Simulation summary

## cubic rubidium zinc fluoride, (111) in-plane biaxial strain of +1.5%
r2SCAN+D3(BJ) results
remark: doubtful
reciprocal of the direction-averaged inverse hole effective mass: 1.144 mₑ

## BeZnO2 (space group Pmn2_1, orthorhombic), -3% (001) biaxial strain, out-of-plane dimension fixed
SevenNet-l3i5 (machine-learned potential) results
strain energy: 22.14 meV/atom
avg. in-plane stress (+ = tension): -13.48 GPa

## VSSe (space group P3m1, trigonal)
PBE+D3(BJ) results
E_f: -0.84 eV atom⁻¹

## SrCaO2 (space group P-6m2)
GGA-PBEsol results
electron band mass: 0.74 mₑ

## CrVO2S2 (space group Cmmm, orthorhombic)
GGA-PBE results
E_f: -1.30 eV atom⁻¹

## Sr2CaTeO6 (space group C2/m, monoclinic)
GGA-PBEsol results
cell volume per atom: 13.9 A^3/atom
observed: Sr2CaTeO6 (P21/c): volume = 13.91 Å³/atom (diffraction)

## Sn2SSe (space group Pmm2, orthorhombic)
PET-OMat-S (machine-learned potential) results
cell volume per atom: 26.8 A^3/atom

## SiGeO4 (space group Cmmm, orthorhombic)
SevenNet-l3i5 (machine-learned potential) results
cell volume per atom: 8.8 A^3/atom

## Sr2ZrSnO6 (space group P4mm, tetragonal)
SevenNet-0 (machine-learned potential) results
cell volume per atom: 14.4 A^3/atom

## FePt2Ni (space group Pmmm, orthorhombic), ε_[001] = -2.4%, uniaxial
EAM (force field) results
strain energy: 3.372 meV/atom
uniaxial stress σ (positive in tension): -3.731 GPa

## Ta5VN6 (space group P-62m, hexagonal)
SevenNet-l3i5 (machine-learned potential) results
E_f: -1.19 eV atom⁻¹

## Ga2TeSe, 2D sheet
DFT-LDA results
remark: doubtful
ionization potential: 5.72 eV

## 2H-copper gallium oxide (space group P6_3/mmc, hexagonal)
GGA-PBEsol results
lowest zone-center optical phonon frequency (negative if imaginary): 47.61 1/cm

## ScTaV2Re2 (space group Imm2, orthorhombic), +3.38% [001]/[010] shear strain
r²SCAN results
density of electronic states g(E) within roughly 0.2 eV on either side of the Fermi level: 0.414 states/eV per atom

## GeSi2C3 (space group P3m1)
GGA-PBE results
Voigt–Reuss–Hill shear modulus: 169.3 GPa
Hill-averaged Young's modulus: 395.8 GPa
second-order elastic constant C11: 454.9 GPa
second-order elastic constant C12: 87.80 GPa
second-order elastic constant C13: 54.56 GPa

## Co2RuSi (space group Fm-3m, cubic), at the lattice parameters of Co2MnSi
GGA-PBE results
magnetic moment: 0.83 μ_B/atom

## sodium tetrathiostannate (space group P-42_1c, tetragonal), ε_[110] = -2%, uniaxial
DFT-LDA results
reciprocal of the direction-averaged inverse hole effective mass: 0.889 mₑ
strain energy: 1.041 meV/atom
uniaxial stress σ (positive in tension): -0.825 GPa

## FeCo2Pd (space group Pmm2, orthorhombic)
LDA (VWN) results
density of electronic states g(E) within roughly 0.2 eV on either side of the Fermi level: 0.961 states/eV per atom
average Fermi velocity: 2.551 10⁵ m/s
spin polarization near the Fermi level: -66.32 %
highest spin moment of any atom: 2.609 Bohr magnetons

## Sc2TaBiN4 (space group P-6m2)
PET-MAD-S 1.6 (machine-learned potential) results
cell volume per atom: 12.2 A^3/atom

## LaYCu2Sb4 (space group P4mm, tetragonal)
DFT-LDA results
density of electronic states g(E) within roughly 0.2 eV on either side of the Fermi level: 0.298 states/eV per atom

## CuPt-ordered Ga2PAs, at the lattice parameters of Al2PAs
PET-OMAD-S+D3(BJ) (machine-learned potential) results
lowest zone-center optical phonon frequency (negative if imaginary): 61.89 1/cm

## Ta3NbAl8 (space group P3m1, trigonal)
PET-OMat-S (machine-learned potential) results
second-order elastic constant C44: 69.94 GPa
Poisson's ratio (Hill): 0.266
polycrystalline P-wave velocity: 5.691 km/s
polycrystalline shear wave velocity: 3.213 km/s
elastic Debye temperature θD: 423.6 K

## CdAlS2Cl (space group P2/m, monoclinic), at the lattice parameters of CdScS2Cl
GGA-PBE results
remark: doubtful
reciprocal of the direction-averaged inverse hole effective mass: 1.165 mₑ

## SbGaNAs (space group R3m, rhombohedral)
DFT-LDA results
density of electronic states g(E) within roughly 0.2 eV on either side of the Fermi level: 0.407 states/eV per atom
average Fermi velocity: 6.083 10⁵ m/s

## Ga3AlSbPAs2 (space group Pm)
PET-MAD-S 1.6+D3(BJ) (machine-learned potential) results
cell volume per atom: 23.2 A^3/atom

## SnSi5 (space group P3m1, trigonal)
DFT-LDA results
lowest zone-center optical phonon frequency (negative if imaginary): 65.36 1/cm

## PbGeSiN4 (space group I2_12_12_1, orthorhombic), at the lattice parameters of SnGeSiN4
HSE06@PBE results
theoretical minimum direct band gap: 2.077 eV

## Fe3CoMnNi (space group P4mm, tetragonal), +3.6% [001]/[110] shear strain
optB88-vdW results
remark: doubtful
density of electronic states g(E) within roughly 0.2 eV on either side of the Fermi level: 1.229 states/eV per atom
spin polarization near the Fermi level: 14.10 %
highest spin moment of any atom: 2.121 Bohr magnetons

## TaNbW2 (space group C2/m, monoclinic), C2/m site ordering, fraction of unlike pairs = 67%
optB88-vdW results
E_f: -0.06 eV atom⁻¹

## chromium trisulfide (space group Ama2, orthorhombic)
PBE+D3(BJ) results
cell volume per atom: 22.9 A^3/atom

## GaAlCO (space group P6_3mc, hexagonal)
GW (G0W0 from PBE) results
theoretical minimum direct band gap: 1.726 eV

## Ca2H3AsO6 (space group P-62m, hexagonal)
PBEsol+D3(BJ)-ATM results
electron band mass: 0.48 mₑ